Computed values

Sc2GaAlO6 [P-6m2], +2.4% uniaxial strain along [11-20], other dimensions held by PBEsol -> strain energy per atom 5.309 meV atom⁻¹, axial stress under uniaxial loading (tensile positive) 7.086 GPa
PbZnI4 [P3m1], +1.2% biaxial strain in the (0001) plane by CHGNet 0.3.0+D3(BJ) (machine-learned potential) -> strain energy per atom 0.912 meV atom⁻¹, mean in-plane stress (negative in compression) 0.357 GPa
CoIr2NiSi4 [Pm, No. 6], at a pressure of 12 GPa by WC -> density of states N(E) averaged over approximately EF ± 0.2 eV 0.404 states/eV per atom
Suzuki-type Li6MgCl8 [Fm-3m, No. 225] by PBEsol (remark: doubtful) -> direction-averaged hole mass mh (harmonic mean) 1.201 m_0
AlRhCu2 [P4/mmm, No. 123] by PBE -> E_f -0.44 eV atom⁻¹
Al4P3N [P-43m] by LDA -> Poisson's ratio νH in the Hill approximation 0.273, theoretical Vickers hardness (Hv, empirical model) 8.688 GPa, polycrystalline longitudinal elastic wave velocity vl 8.367 km/s, polycrystalline transverse sound velocity 4.672 km/s, θD^el 603.2 K
Ni by optB86b-vdW -> incompressibility 212 GPa [experiment: bulk modulus = 186 GPa (isothermal)]
Si2GeN4 [P21/m, No. 11] by HSE06@PBE -> computed energy band gap 5.22 eV
HfSiO4 [P-6m2, No. 187], +1% biaxial strain parallel to (10-10) by r2SCAN+D3(BJ)-ATM -> average volume per atom 23.0 Å³ per atom [experiment: unstrained HfSiO4 (I41/amd): volume = 10.73 Å³/atom (diffraction)]
HgBr2 [P42/nmc, No. 137] by GW (G0W0@PBE) -> computed minimum direct energy gap 2.357 eV [experiment: HgBr2 (Cmc21): band gap = 3.5 eV]
hexagonal close-packed Ir, +1% biaxial strain parallel to (0001) by LDA -> average volume per atom 14.0 Å³ per atom [experiment: unstrained Ir (Fm-3m): volume = 14.15 Å³/atom (diffraction)]
Mg2Zn5O7 [R3m] by MACE-MPA-0+D3(BJ) (machine-learned potential) -> average volume per atom 12.1 Å³ per atom
Hf4CoCu [C2/m, No. 12] by PBE -> shortest center-to-vertex distance in the Cu coordination polyhedron 2.811 Å, longest Cu–X distance (X = first-shell neighbor) 3.192 Å
1T-TaSe2 [P-3m1] by PBE+D3(BJ) -> softest optical mode frequency at q = 0 (negative if unstable) 156.1 1/cm
HfZrPdP [P21/m, No. 11] by PBE -> ⟨dNN⟩ (Pd site, 2-fold coordination) 2.497 Å
SnO2 [P3221, No. 154] by PBEsol+D3 -> computed minimum direct energy gap 1.855 eV [experiment: SnO2 (rutile, P42/mnm): band gap = 3.5 eV]
Li6TiV2F18 [C2] by PBE+U -> magnetization M 0.07 μB per atom
Ge6SSe2Te3 [C2/m, No. 12] by PET-OMat-S (machine-learned potential) -> average volume per atom 24.5 Å³ per atom
Cs2MnCuI6 [P-3m1, No. 164] by PET-OMat-S (machine-learned potential) (remark: without LO-TO splitting) -> highest optical phonon frequency at Γ 143 1/cm
InN by PBEsol (remark: without LO-TO splitting) -> highest optical phonon frequency at Γ 560 1/cm [experiment: InN (F-43m): highest zone-centre phonon = 457 cm⁻¹ (film, Raman scattering)]
cubic SrF2 [Fm-3m, No. 225], (110) biaxial strain, ε∥ = +2.4%, ε⊥ = 0 by HSE06@PBE -> computed minimum direct energy gap 8.899 eV
ordered Cd0.25Hg0.75Se [P-43m, No. 215], -1.5% biaxial strain parallel to (001) by PET-MAD-S 1.6 (machine-learned potential) -> strain energy per atom 1.311 meV atom⁻¹, mean in-plane stress (negative in compression) -0.458 GPa
BeAl2S4, sheet by PBEsol -> average in-plane Young's modulus of the sheet 124.7 N/m
Ag5PS4Cl2 [Amm2, No. 38], +3% uniaxial deformation along [001] by r2SCAN -> direction-averaged hole mass mh (harmonic mean) 1.256 m_0